DFT results

crystal; symmetry; case; method; remark; result; measured
monoclinic Zn₂Cd₅O₇; #12; -; SevenNet-l3i5 (machine-learned potential); -; "VRH shear modulus G 42.13 GPa; Young's modulus E in the Hill approximation 114.3 GPa; Poisson's ratio (Hill) 0.356; polycrystalline longitudinal sound velocity 5.011 km s⁻¹; polycrystalline shear wave velocity 2.369 km s⁻¹; Debye temperature derived from elastic moduli 340.0 K"; -
SnTiSe₄; -; two-dimensional crystal; DFT-LDA; -; work function Φ 5.77 eV; -
monoclinic ordered Hf₀.₇₅Zr₀.₂₅N; #12; -; GGA-PBEsol; -; "unit-cell parameter a 10.57 Å; unit-cell edge length b 3.185 Å; c 5.521 Å; density 12.38 g/cm^3; mean nearest-neighbour distance 2.238 Å; interaxial angle β in the conventional cell 100.0 degrees"; -
monoclinic ordered Sn₀.₁₂₅Si₀.₈₇₅; #6; +1.5% equibiaxial strain in (100); DFT-LDA; -; lowest zone-center optical phonon frequency (negative if imaginary) 46.68 cm^-1; -
rhombohedral Sn₂Co₃; #166; -; SevenNet-0 (machine-learned potential); -; atomic volume 15.5 Å³ per atom; -
orthorhombic AlBN₂; #38; P = 2 GPa; rev-vdW-DF2; -; atomic volume 9.4 Å³ per atom; -
GeBiSbS₄; -; two-dimensional crystal, strained +2% along both in-plane axes; DFT-LDA; doubtful; E_vac − E_VBM 5.83 eV; -
tetragonal Mg₂Sn₃CdO₆; #99; -; HSE06@PBE; -; theoretical electronic band gap 1.92 eV; -
CsCl-type OsHf; -; -1% equibiaxial strain in (111); MACE-MPA-0 (machine-learned potential); -; atomic volume 17.0 Å³ per atom; unstrained OsHf (Pm-3m): volume 16.99 Å³/atom (diffraction)
InSe; -; sheet; HSE06@PBE; -; E_vac − E_VBM 6.44 eV; -
Rb2Sn2O3; R-3m; -0.5% biaxial strain in the (0001) plane; AM05; doubtful: the differences between the cells may be largely numerical noise or rounding; CBM effective mass 0.33 m0; -
GeNi2O4; I-42m; -; r²SCAN; doubtful: it includes the strain energy of another functional's geometry; formation enthalpy -1.19 eV/atom; -
tetragonal NdMg; #123; +2% equibiaxial strain in (001); GGA-PBEsol; -; "unit-cell parameter a 3.905 Å; c 3.824 Å; density 4.798 g/cm^3; mean nearest-neighbour distance 3.359 Å; shortest bond length from Mg to its first coordination sphere 3.359 Å; longest Mg bond length in the first coordination shell 3.359 Å"; -
cubic ordered Mg₀.₇₅Cd₀.₂₅O; #221; P = 1.5 GPa; CHGNet 0.3.0 (machine-learned potential); -; atomic volume 10.9 Å³ per atom; -
tetragonal Sn₂AgInO₆; #121; -; r²SCAN; -; atomic volume 12.4 Å³ per atom; -
trigonal ordered In₀.₅Ga₀.₅S₀.₅Se₀.₅; #156; +1.2% equibiaxial strain in (0001); PBE+D3(BJ); -; "unit-cell parameter a 3.857 Å; c 15.90 Å; density 4.792 g/cm^3; mean nearest-neighbour distance 2.520 Å; shortest bond length from In to its first coordination sphere 2.529 Å; longest In bond length in the first coordination shell 2.632 Å"; -
monoclinic ordered CdSn₂S₁.₅Se₁.₅; #10; +1% equibiaxial strain in (100); GGA-PBEsol; -; "total energy per atom referenced to zero strain 1.200 meV atom⁻¹; mean biaxial stress (tension positive) 0.862 GPa"; -
monoclinic ordered Ta₁.₅Nb₀.₅O₅; #6; P = 15 GPa; GGA-PBE; -; CBM effective mass 0.52 m0; -
Ta3VO10; Pm; +0.75% biaxial strain in the (100) plane; GGA-PBEsol; -; atomic volume 13.5 Å³ per atom; -
rhombohedral AlMnGd₂O₆; #148; P = 8 GPa; PET-OMat-S (machine-learned potential); -; atomic volume 10.7 Å³ per atom; -
tetragonal ordered In₀.₈Al₀.₂N; #139; -; revPBE; -; atomic volume 12.6 Å³ per atom; -
monoclinic aluminum chloride; #12; +2% equibiaxial strain in (001); PBE+D3(BJ); -; static ε_r 5.7; -
aluminum; -; -; DFT-LDA; -; atomic volume 15.6 Å³ per atom; volume 16.41 Å³/atom (diffraction)
ZrTiO4; P21/m; at 6 GPa; GLLB-SC; doubtful: the cell's symmetry or starting geometry may have kept it from a lower structure; directionally averaged hole effective mass (harmonic mean) 2.377 m0; -
tetragonal NiSnPF; #123; P = 4 GPa; DFT-LDA; -; theoretical electronic band gap 0.00 eV; -
monoclinic B₄P₂AsSb; #8; -; PET-MAD-S 1.6 (machine-learned potential); -; formation enthalpy -0.10 eV/atom; -
monoclinic ordered Ge₀.₂₅Si₀.₇₅O₂; #5; +1% equibiaxial strain in (100); DFT-LDA; -; "unit-cell parameter a 6.944 Å; unit-cell edge length b 7.007 Å; c 6.891 Å; density 2.821 g/cm^3; mean nearest-neighbour distance 1.623 Å; shortest bond length from Si to its first coordination sphere 1.609 Å"; -
hexagonal WZrHfC; #187; -1% strain applied along the [0001] axis; GGA-PBEsol; -; atomic volume 15.9 Å³ per atom; -
δ′-LiAl3; Pm-3m; -; r²SCAN; -; "near-Fermi-level density of states (DOS, window half-width ≈ 0.2 eV) 0.298 states/eV per atom; average Fermi velocity 12.24 10⁵ m/s"; -
trigonal ordered HfW₀.₅Mo₁.₅N₃; #156; -2.25% biaxial strain parallel to (0001), zero out-of-plane strain; r²SCAN; -; "near-Fermi-level density of states (DOS, window half-width ≈ 0.4 eV) 0.319 states/eV per atom; total energy per atom referenced to zero strain 25.61 meV atom⁻¹; mean biaxial stress (tension positive) -18.05 GPa"; -
rhombohedral Ni₂Co₄Rh; #160; -1.5% equibiaxial strain in (0001); GGA-PBE; -; theoretical electronic band gap 0.00 eV; -
Ti3CN2; C2/c; -; PET-OMAD-S (machine-learned potential); -; "VRH shear modulus G 184.6 GPa; Young's modulus E in the Hill approximation 451.7 GPa; Poisson's ratio (Hill) 0.224; polycrystalline longitudinal sound velocity 9.825 km s⁻¹; polycrystalline shear wave velocity 5.863 km s⁻¹; Debye temperature derived from elastic moduli 913.4 K"; -